When TiRhPt [P6<sub>3</sub>/mmc, no. 194] is calculated with revTPSS, the volume is 15 Å3/atom. We ran SevenNet-l3i5 (machine-learned potential) on Ta2WMo [Fm-3m] and found that its volume is 17 Å3/atom. When ZrRh2Ga [I4/mmm] is calculated with mBEEF, the volume is 15 Å3/atom. Measurements on unstrained Au (Fm-3m) find a volume of 16.96 Å³/atom (diffraction). When Au [Fm-3m, no. 225] (-1.5% isotropic strain within the (111) plane) is calculated with EAM (force field), the volume is 17 Å3/atom. When Sc2Ga2AlAs5 [I-4m2] is calculated with PET-OMAD-S (machine-learned potential), the volume is 25 Å3/atom. When HgZnSe<sub>2</sub> [I-42d, no. 122] (at a pressure of 4.5 GPa) is calculated with Stillinger-Weber (force field), the volume is 24 Å3/atom. When Cu<sub>3</sub>Ga [Pm-3m, no. 221] is calculated with r²SCAN+D3(BJ), the volume is 12 Å3/atom. When Cu<sub>2</sub>GaAlSeS<sub>3</sub> [P1, no. 1] is calculated with PET-OMat-S (machine-learned potential), the volume is 20 Å3/atom. When MoZnSb [I4mm, no. 107] is calculated with GGA-PBEsol, the volume is 17 Å3/atom. When Ti3Sn [Pm-3m] is calculated with GGA-PBEsol, the volume is 17 Å3/atom. When V<sub>8</sub>Se<sub>3</sub>S [I4mm, no. 107] is calculated with r²SCAN+D3(BJ), the volume is 15 Å3/atom. We ran r²SCAN on BaScO<sub>2</sub>F [P4/mmm, no. 123] and found that its volume is 14 Å3/atom.